| Compound | Symmetry | Functional | Remark | Volume [Å³/atom] | measured |
|---|---|---|---|---|---|
| arsenic triiodide | R-3 | LAK | - | 44.4 | volume = 40.19 Å³/atom (diffraction) |
| BaIn2O4 | P2_1/c | SCAN | - | 14.7 | volume = 14.68 Å³/atom (diffraction) |
| Fe2MnGa | Fm-3m | revPBE | - | 11.7 | - |
| spinel cadmium chromium selenide | - | revPBE+D3 | D3 may have made this false | 21.5 | volume = 22.07 Å³/atom (diffraction) |
| pyrite-type nickel diselenide | Pa-3 | BLYP | - | 19.3 | volume = 17.67 Å³/atom (diffraction) |
| CTGS | P321 | r2SCAN+D3 | - | 12.2 | volume = 12.35 Å³/atom (diffraction) |
| thorium(IV) nitride | R-3m | revPBE | - | 17.3 | volume = 16.96 Å³/atom (diffraction) |
| AgBiP2Se6 | R-3 | LDA | - | 23.8 | volume = 25.30 Å³/atom (293 K, diffraction) |
| Na2SrGeS4 | R3c | rVV10 | - | 23.5 | volume = 23.15 Å³/atom (296 K, diffraction) |
| marcasite-type iron diselenide | - | r2SCAN+D3 | - | 16.2 | volume = 16.61 Å³/atom (diffraction) |
| trichromium silicide | Pm-3n | PBE | - | 11.5 | volume = 11.81 Å³/atom (diffraction) |
| selenium dioxide | P4_2/mbc | LAK | - | 15.5 | volume = 14.58 Å³/atom (139 K, diffraction) |
| chalcopyrite lithium gallium telluride | - | BEEF-vdW | - | 31.2 | - |
| CsBi3Se5 | Pnma | RPBE | - | 36.4 | volume = 32.86 Å³/atom (293 K, diffraction) |
| K6Yb3P5S20 | C2/c | revPBE+D3 | it relaxed far from the starting structure | 26.9 | - |
| PtHg | P4/mmm | LDA | - | 16.7 | volume = 16.88 Å³/atom (diffraction) |